Simulation summary

Crystal & Space group & Method & Bulk modulus [GPa] & experiment \\
\hline
Hf9Ga2C6 & P-31m & DFT-r2SCAN & 143 & - \\
CsRbSi2Te4 & Fmm2, No. 42 & DFT-r2SCAN & 9 & - \\
GeLa2Pd & P21/m, No. 11 & DFT-r2SCAN & 64 & - \\
Al3C8N2Si7 & P-4m2, No. 115 & DFT-r2SCAN & 215 & - \\
magnesium dodecaboride & Fm-3m, No. 225 & r2SCAN+rVV10 & 210 & - \\
AsZr3 & P42/n, No. 86 & DFT-r2SCAN & 124 & - \\
Ca4TiSn3O12 & R3c & DFT-r2SCAN & 160 & - \\
hexagonal yttrium(III) oxide & P-3m1, No. 164 & DFT-r2SCAN & 151 & Y2O3 (C-type cubic bixbyite, Ia-3): bulk modulus = 147 GPa (powder, high-pressure XRD) \\
Co3NiPd2 & Pm, No. 6 & DFT-r2SCAN & 200 & - \\
Ba9O2Pd6 & R3, No. 146 & DFT-r2SCAN & 29 & - \\
AlSiAs & P3m1 & DFT-r2SCAN & 81 & - \\
ordered BaGe0.5Si0.5 & Amm2, No. 38 & r2SCAN+rVV10 & 36 & - \\
AgCu2PSe4 & I-42m & DFT-r2SCAN & 64 & - \\
CaNi5 & Cmcm & DFT-r2SCAN & 109 & - \\
Al17Gd8Lu4N3O45Si3 & P1, No. 1 & DFT-r2SCAN & 189 & - \\
HfCoCuSn & F-43m & DFT-r2SCAN & 151 & - \\